Calculated properties

Zr₂Cr₄Si₅ (space group Ibam) was studied in DFT (r2SCAN), where its volume equals 14 Å^3/atom. Measurements on it find a volume of 13.99 Å³/atom (diffraction).
Within DFT (r2SCAN), BaCuGa (space group P213) is found to have a volume of 26 Å^3/atom.
Within DFT (r2SCAN), Fe₅Ir₃ (space group P4/mmm) is found to have a volume of 13 Å^3/atom.
Within DFT (r2SCAN), Mg₆GaGe₂ (space group Immm) is found to have a volume of 22 Å^3/atom.
Within DFT (r2SCAN), CuAlOTe (space group P4/nmm) is found to have a volume of 16 Å^3/atom.
K₃Sc(BO₃)₂ (space group Pnnm) was studied in r2SCAN0, where its volume equals 13 Å^3/atom.
Au2TiIn (space group Fm-3m) was studied in DFT-PBEsol, where its volume equals 18 Å^3/atom. In experiments on it, the volume is 17.38 Å³/atom (diffraction).
Within DFT (r2SCAN), BaPdSn (space group Pnma) is found to have a volume of 27 Å^3/atom.
Ho₃CrC₃ (space group Cmcm) was studied in DFT (r2SCAN), where its volume equals 16 Å^3/atom.
Within r2SCAN+rVV10, Ca₃Mg₄Sn₄ (space group Immm) is found to have a volume of 26 Å^3/atom.
Within r2SCAN+rVV10, Bi₂In₂S₅ (space group P-3m1) is found to have a volume of 24 Å^3/atom.
HfMo₂B₂ (space group P4/mbm) was studied in DFT (r2SCAN), where its volume equals 12 Å^3/atom.
Within DFT (r2SCAN), Cd₂MnTe₃ (space group P3m1) is found to have a volume of 34 Å^3/atom.
Sr₃Ag₁₁ (space group Immm) was studied in DFT (r2SCAN), where its volume equals 23 Å^3/atom.
Within DFT (r2SCAN), YZr₂N₃ (space group Immm) is found to have a volume of 13 Å^3/atom.
Within r2SCAN+U, Ag₂MnV₂O₇ (space group P-42₁m) is found to have a volume of 15 Å^3/atom.
Within DFT-PBEsol, Y2HfN2 (space group R-3m) is found to have a volume of 16 Å^3/atom.
columbium was studied in DFT (r2SCAN), where its volume equals 18 Å^3/atom. Experiment gives it a volume of 18.07 Å³/atom (diffraction).
Within r2SCAN+rVV10, RuAsTe (space group P2₁/c) is found to have a volume of 20 Å^3/atom.
Within r2SCAN+rVV10, Al₂AsP (space group P-4m2) is found to have a volume of 22 Å^3/atom.
Within DFT (r2SCAN), alpha-BeH2 (space group Ibam) is found to have a volume of 8 Å^3/atom. When it is measured, the volume is 8.09 Å³/atom (diffraction).
cobaltous iodate (space group P2₁) was studied in r2SCAN+U, where its volume equals 15 Å^3/atom.
chalcopyrite ZnGeAs2 (space group I-42d) was studied in r2SCAN+rVV10, where its volume equals 22 Å^3/atom. As measured, it has a volume of 22.40 Å³/atom (diffraction).
Y₂GeS (space group I4₁/amd) was studied in DFT (r2SCAN), where its volume equals 23 Å^3/atom.
AgMg2InSe4 (space group Cm) was studied in hybrid DFT (HSE06), where its volume equals 27 Å^3/atom.
Within DFT (r2SCAN), Ga₅Ge (space group Cmmm) is found to have a volume of 18 Å^3/atom.
Within hybrid DFT (HSE06), barium magnesium tantalum oxide (space group P6₃/mmc) is found to have a volume of 14 Å^3/atom. When Ba3MgTa2O9 (P-3m1) is measured, the volume is 13.65 Å³/atom (diffraction).
Within DFT (r2SCAN), BaAg₄Ge₂ (space group Cmmm) is found to have a volume of 21 Å^3/atom.
Within r2SCAN+rVV10, NaCl-type strontium monoxide is found to have a volume of 17 Å^3/atom. As measured, it has a volume of 17.19 Å³/atom (298 K, diffraction).
SiSeS (space group C2/m) was studied in r2SCAN+rVV10, where its volume equals 26 Å^3/atom.
Within r2SCAN+rVV10, MgBe₂P₂ (space group P-3m1) is found to have a volume of 14 Å^3/atom.
Within hybrid DFT (HSE06), InNbO₃ (space group Fd-3m) is found to have a volume of 15 Å^3/atom.